## alpha-WSi₂, -1.5% biaxial strain in the (001) plane
GGA-PBEsol results
volume: 13 Å³ per atom
experiment: unstrained WSi2 (I4/mmm): volume = 13.48 Å³/atom (diffraction)

## C40 HfSn₂, -1.2% biaxial strain in the (0001) plane
GGA-PBEsol results
volume: 21 Å³ per atom